Calculated properties

At the PBEsol level, TaSi2C3 in P3m1, #156 (+0.5% equibiaxial strain in (0001)) shows an a of 3.173 Å, a lattice constant c of 8.028 Å, a crystal density of 6.481 g/cm3, a mean NN distance of 1.935 Å, a minimum distance from Ta to its nearest neighbors of 2.041 Å and a maximum first-shell Ta–neighbour separation r_max of 2.151 Å. At the PBEsol level, Ni3SeO6 in R3, #146 (+1% equibiaxial strain in (10-10)) (remark: not the ground state) shows a lattice constant c of 13.55 Å, a crystal density of 6.017 g/cm3, a mean NN distance of 1.914 Å, a minimum distance from Se to its nearest neighbors of 1.842 Å, a maximum first-shell Se–neighbour separation r_max of 1.947 Å and a perpendicular strain ε_⊥ along the (10-10) normal of -0.860 %. At the PBEsol+D3 level, a free-standing 2D crystal of CdI2 shows an EA of 3.80 eV. At the revPBE level, ZrTaSi4 in Amm2, #38 shows a volume per atom of 16.1 Å3/atom. At the PBE level, ordered PtSi0.25Ge0.75 in Pm, #6 (-1.2% equibiaxial strain in (001)) shows a density of states N(E) averaged over approximately E_F ± 0.2 eV of 0.473 states/eV per atom, an elastic strain energy of 2.175 meV per atom and an average of the two in-plane principal stresses (tension taken as positive) of -1.416 GPa. At the r2SCAN+rVV10 level, MoAg in R-3m shows a volume per atom of 16.0 Å3/atom. According to PBEsol, Na3Ag2F5 in R-3m has a crystal density of 4.808 g/cm3, a mean NN distance of 2.322 Å, an a of 3.250 Å, a lattice constant c of 43.00 Å and an average distance from the Ag site to its 6 nearest neighbors of 2.476 Å. According to SevenNet-l3i5 (machine-learned potential), Nb4InC3 in P6_3/mmc, #194 (uniaxial strain ε = +0.8% along [0001]) has an elastic strain energy of 0.753 meV per atom and a uniaxial tensile stress (negative in compression) of 2.223 GPa. According to PBE, Nb2HfCN2 in I4/mmm, #139 has a density of states N(E) averaged over approximately E_F ± 0.2 eV of 0.424 states/eV per atom. According to PET-MAD-S 1.6 (machine-learned potential), hexagonal close-packed Ru (at p = 6 GPa) (remark: without LO-TO splitting) has an ω_max(Γ) of 245 cm⁻¹. According to GW (G0W0 from PBE), wurtzite AlAs in P6_3mc, #186 has a computed min. direct gap of 2.442 eV. Experiment gives AlAs (zincblende, F-43m) a smallest direct gap of 3.03 eV (300 K, excitonic gap, high impurity content, photoluminescence). According to MACE-MPA-0 (machine-learned potential), Sc2In2BN5 in R3m, #160 has a ΔH_f of -0.30 eV atom⁻¹. At the LDA level, CrTaS2Se2 in P3m1, #156 (remark: doubtful: it includes the strain energy of another functional's geometry) shows a ΔH_f of -0.81 eV atom⁻¹. At the HSE06 level, ScAlO3 in R32, #155 (-1.5% equibiaxial strain in (10-10)) (remark: doubtful: the step to a band edge, which was taken from another method's bands, may not hold here) shows a computed min. direct gap of 6.312 eV. According to r2SCAN+rVV10, B2 MgAg in Pm-3m, #221 has a B_0 of 74 GPa. Experiment gives it a bulk modulus of 66.2 GPa (single crystal, 250 K, adiabatic). According to LDA, CuZnAlP2 in Pmmm, #47 has a DOS(E_F) of 0.392 states/eV per atom. According to MACE-MPA-0 (machine-learned potential), Mg6S4TeSe in R3, #146 has a ΔH_f of -1.29 eV atom⁻¹. At the HSE06 level, ordered In0.5Al0.5P0.5Sb0.5 in Pmm2, #25 (+0.75% equibiaxial strain in (010)) shows a computed min. direct gap of 0.843 eV. At the PBE level, Mo2Ni3Ag3 in Pm, #6 (+1.5% [010]/[100] shear strain) shows a computed bandgap of 0.00 eV. According to PBEsol, NbWHf2O8 in Immm has a density of states N(E) averaged over approximately E_F ± 0.4 eV of 0.517 states/eV per atom. According to PBE, WMo in Cmmm (+1% biaxial strain in the (100) plane) has a DOS(E_F) of 0.522 states/eV per atom, a mean Fermi speed of 7.745 10⁵ m/s, an elastic strain energy of 5.353 meV per atom and an average of the two in-plane principal stresses (tension taken as positive) of 5.443 GPa. According to r²SCAN, Sr2CuCrO4 in P4/mmm, #123 (remark: not the ground state; doubtful: it includes the strain energy of another functional's geometry) has a ΔH_f of -2.23 eV atom⁻¹. According to vdW-DF2, Fe3Co4PtPd4 in Pmm2, #25 (-1.5% equibiaxial strain in (010)) has a density of states N(E) averaged over approximately E_F ± 0.4 eV of 0.789 states/eV per atom, a spin polarisation in the vicinity of the Fermi level of -59.93 % and a largest atomic spin magnetic moment of 2.926 Bohr magnetons. At the rev-vdW-DF2 level, a free-standing 2D crystal of ordered SnS0.5Se0.5 shows an EA of 3.58 eV. At the LDA level, CoAgAl2 in P4/mmm, #123 (uniaxial strain ε = +2% along [001]) shows a net magnetic moment μ of 0.08 μB per atom. According to PBE+U, Gd3B2O6F3 in C2/c has a volume per atom of 11.9 Å3/atom. According to PBE, KSrCO3F in P-6m2, #187 (constrained to the KCaCO3F lattice) has a CBM effective mass of 0.61 m_e. At the r²SCAN level, Y3In2AlN6 in P4mm shows a volume per atom of 13.2 Å3/atom. According to LDA, ordered Si1.5Ge0.5C in I-4m2, #119 has a B_0 of 150 GPa. According to PBEsol, Ba2HfPbO6 in P4/mmm, #123 has a volume per atom of 15.0 Å3/atom. According to r²SCAN, a free-standing 2D crystal of VS2 (isotropic in-plane strain of +2%) has a largest atomic spin magnetic moment of 0.966 Bohr magnetons, an elastic strain energy of 10.04 meV per atom and a mean in-plane stress (σ_xx + σ_yy)/2 (negative in compression) of 2.640 N/m. At the rev-vdW-DF2 level, tolbachite (CuCl2) (+1.5% [100]/[010] shear strain) shows a net magnetic moment μ of 0.00 μB per atom.